Computed values

As measured, WS2 (R3m) has a volume of 17.74 Å³/atom (diffraction). GFN1-xTB (tight binding) gives 3R-tungsten disulfide a cell volume per atom of 17 Å^3/atom.

EAM (force field) predicts that W4Pt3 (space group I4mm) (remark: doubtful: it relaxed to a cell whose proportions differ from the given one's by over 8%) has a cell volume per atom of 17 Å^3/atom.